PBEsol run on RhCu2 [P-3m1] finished: density = 10.40 g cm⁻³, DOS at the Fermi level = 0.88 per eV per atom
r²SCAN+rVV10 run on Cs2KP [F-43m] finished: mean atomic volume = 36.5 Å3/atom
r2SCAN run on CaGa2As2 [R-3m, No. 166] finished: bulk modulus K = 62 GPa
r²SCAN+rVV10 with independent particles and G0W0's gap, where absorption reaches 1 per μm run on Ba2PBr [R-3m], gap: G0W0, wavelength: 450, thickness: 500 finished: photon energy at which the absorption coefficient reaches 1 μm⁻¹ = 2.33 eV
r2SCAN run on AgBaSF [P4/nmm, No. 129] finished: ΔHf = -2.27 eV/atom
r²SCAN+U run on HeCoF3 [I41/a, No. 88] finished: maximum on-site magnetic moment = 3.11 Bohr magnetons, μ_0M_s = 0.00 T, E(lowest non-FM order) − E(FM) = -97 meV per magnetic atom
r2SCAN run on MnFeTe2 [P-4m2] finished: density = 5.35 g cm⁻³, cohesive energy = 3.43 eV/atom
r2SCAN run on NiMnTeO6 [P42nm] (remark: the magnetic order is undecided) finished: maximum on-site magnetic moment = 2.63 Bohr magnetons, μ_0M_s = 0.63 T, E(lowest non-FM order) − E(FM) = 0.6 meV per magnetic atom
r2SCAN run on Si3O4Br2Cl2 [I41, No. 80] finished: clamped-ion permittivity ε∞ computed with the r2SCAN functional = 2.02
HSE06 run on AgBi(SeO4)2 [I-4] finished: ΔHf = -0.69 eV/atom
r²SCAN+rVV10 run on Mn5FeGe2 [P-4m2] finished: density = 7.69 g cm⁻³, decomposition energy (negative if stable) = 13 meV atom⁻¹, cohesive energy = 3.95 eV/atom, DOS at the Fermi level = 0.60 per eV per atom
r2SCAN run on A-site-ordered perovskite YCu3Mn4O12 finished: ΔHf = -1.92 eV/atom
r²SCAN+U run on BaGdMo2O6 [P-1, No. 2] finished: net magnetic moment μ = 0.60 μB/atom
r2SCAN run on Gd2Al3Ge4 [Cmce, No. 64] finished: mean atomic volume = 19.4 Å3/atom
HSE06 run on CsAgCl2 [Cmcm, No. 63] finished: computed band gap = 3.79 eV [experiment: band gap 4.17 eV (powder, UV-vis absorption)]
r²SCAN+U run on Sr2BiFeO6 [P21/c, No. 14] finished: net magnetic moment μ = 0.00 μB/atom